SOGGA gives As1 Mg1 P1 Si1 [I2$_1$2$_1$2$_1$, orthorhombic] (remark: doubtful: it includes the strain energy of another functional's geometry) a formation energy per atom of -0.3 eV per atom. OFR2 gives Ir1 Ru2 V3 [C2/m, monoclinic] a density of states within about 0.2 eV of the Fermi energy of 1.328 states/eV per atom. PET-MAD-S 1.6 (machine-learned potential) gives Cu1 N2 Sr2 [I4/mmm, tetragonal] (remark: without LO-TO splitting) a maximum zone-center phonon frequency (no LO-TO splitting) of 667 cm^-1. DFT (PBEsol) predicts that WTi4 [C2/m] (on the lattice of WMo4) has a density of states within about 0.2 eV of the Fermi energy of 1.325 states/eV per atom. r²SCAN+D3(BJ) predicts that Br3 Ca3 P1 [Pm$\bar{3}$m, cubic] (-1.5% uniaxial deformation along [001]) has a calculated band gap of 1.9 eV. r²SCAN+rVV10 gives Br6 Sc1 Sn1 Tl1 [P312, trigonal] a mean atomic volume of 35 Å³ per atom. DFT (PBEsol) predicts that Pt1 Ta2 V1 [P4/mmm, tetragonal] has a formation energy per atom of -0.3 eV per atom. r²SCAN+D3(BJ) predicts that Cd1 Cl3 F1 Rb2 [Immm, orthorhombic] has a conduction-band effective mass of 0.48 mₑ. HSE06 hybrid DFT gives H2 I4 K1 Rb1 [I222, orthorhombic] a conduction-band effective mass of 0.31 mₑ. DFT (PBEsol) gives BaSeCl [Immm] a mean atomic volume of 32 Å³ per atom. SCAN+rVV10 predicts that Pt [Fm-3m] (+2% uniaxial strain along [111]) has a mean atomic volume of 15 Å³ per atom. Experimentally, unstrained Pt (Fm-3m) has a volume of 15.08 Å³/atom (diffraction). HSE06 hybrid DFT gives Ga1 O4 V1 [F$\bar{4}$3m, cubic] a density ρ of 2.320 g/cm³, an average nearest-neighbour interatomic distance of 1.707 Å, a unit-cell edge length a of 8.086 Å and an average Ga-site bond length (4 nearest neighbors) of 1.817 Å. PBEsol on HSE06 bands+SOC gives ScInAl2N4 [R3m] (+1.5% biaxial strain in the (0001) plane) an orientation-averaged electron mobility at 300 K of 127.2 cm²/(V s), a mean electron mobility in the plane of strain at 300 K of 140.6 cm²/(V s), an electron mobility μ$_⊥$ (perpendicular to the strained plane, T = 300 K) of 100.4 cm²/(V s), a directionally averaged hole mobility at 300 K of 85.85 cm²/(V s), an average hole mobility in the strained plane at 300 K of 39.21 cm²/(V s) and a hole mobility μ$_h$ normal to the plane of strain at 300 K of 179.1 cm²/(V s). DFT (PBEsol) predicts that In2 N4 Sc1 Y1 [Cm, monoclinic] (remark: doubtful) has a static relative permittivity of 45. HISS predicts that Cd3 S4 Zn1 [P3m1, trigonal] has a calculated band gap of 2.8 eV. optB86b-vdW predicts that Cl3 Li1 Pb1 [Pm, monoclinic] has a conduction-band effective mass of 0.61 mₑ.